SevenNet-l3i5 (machine-learned potential) run on NaLi3B4O8 [P1] finished: atomic volume = 10.9 Å3/atom
PBEsol run on Te3MoO12 [P4/mmm] finished: atomic volume = 13.6 Å3/atom
PBEsol run on LiInTa2N4 [F222] finished: atomic volume = 10.5 Å3/atom
LDA run on SnS [Pnma] finished: atomic volume = 23.1 Å3/atom; vs lab value: volume = 24.19 Å³/atom (diffraction)
PBE run on GeSn3Si2N8 [Pm] finished: atomic volume = 14.1 Å3/atom
rev-vdW-DF2 run on 1T-GeI2 finished: atomic volume = 35.9 Å3/atom; vs lab value: GeI2 (P-6m2): volume = 32.94 Å³/atom (diffraction)
rev-vdW-DF2 run on CdHg5Te6 [P1] finished: atomic volume = 32.0 Å3/atom
PBEsol run on VMoN2 [P-3m1] finished: atomic volume = 9.1 Å3/atom
MACE-MPA-0 (machine-learned potential) run on PdNi [P-6m2] finished: atomic volume = 13.4 Å3/atom
PBE run on PbFCl-type BaFI finished: atomic volume = 30.4 Å3/atom; vs lab value: volume = 28.74 Å³/atom (diffraction)
SevenNet-0 (machine-learned potential) run on ZnGeO3 [Cm] finished: atomic volume = 11.5 Å3/atom
EAM (force field) run on Al2Ni [P-3m1] finished: atomic volume = 13.4 Å3/atom
PBE run on Ga2AlSb3 [Imm2] finished: atomic volume = 30.1 Å3/atom
PBEsol run on ordered In0.75Ga0.25As [P3m1] finished: atomic volume = 26.9 Å3/atom
LDA run on C54 TiSi2 [Fddd] finished: atomic volume = 13.5 Å3/atom; vs lab value: volume = 14.14 Å³/atom (diffraction)
PET-OMAD-S (machine-learned potential) run on TaWMo [Fmm2] finished: atomic volume = 16.1 Å3/atom
PBE run on Y2Ga2AlInN6 [P1] finished: atomic volume = 14.1 Å3/atom
PBE run on ScInSiGeO7 [P1] finished: atomic volume = 12.6 Å3/atom
r2SCAN run on InGaAl2N4 [I-4] finished: atomic volume = 11.8 Å3/atom
r2SCAN run on MnSeO3 [Pnma] (remark: not the ground state) finished: atomic volume = 12.3 Å3/atom; vs lab value: volume = 12.33 Å³/atom (diffraction)
GFN1-xTB (tight binding) run on CuAu-ordered InGaP2 [P-4m2] finished: atomic volume = 24.1 Å3/atom
PBEsol run on 3R delafossite YCuO2 finished: atomic volume = 15.1 Å3/atom
PBE run on ScInAl2Zn2O8 [Pm] finished: atomic volume = 11.4 Å3/atom
PET-OMat-S (machine-learned potential) run on In2SeS [Pmn21] finished: atomic volume = 27.9 Å3/atom
PBEsol run on Na3AlGeSe [Ima2] finished: atomic volume = 24.7 Å3/atom
PBE run on ordered ZnTe0.5S0.5 [P-4m2] finished: atomic volume = 24.6 Å3/atom
PBEsol run on ordered Cd0.5Zn0.5Te [R3m] finished: atomic volume = 31.0 Å3/atom
r2SCAN run on InGaSbP [R3m] finished: atomic volume = 27.2 Å3/atom
PET-OMat-S+D3(BJ) (machine-learned potential) run on Al2PAs [R3m] finished: atomic volume = 21.5 Å3/atom
PBEsol run on VW2 [Fmmm] finished: atomic volume = 14.8 Å3/atom
PBE+D3(BJ) run on MoSSe [P63mc] finished: atomic volume = 18.4 Å3/atom
LDA run on RuGe [Pm-3m] finished: atomic volume = 13.4 Å3/atom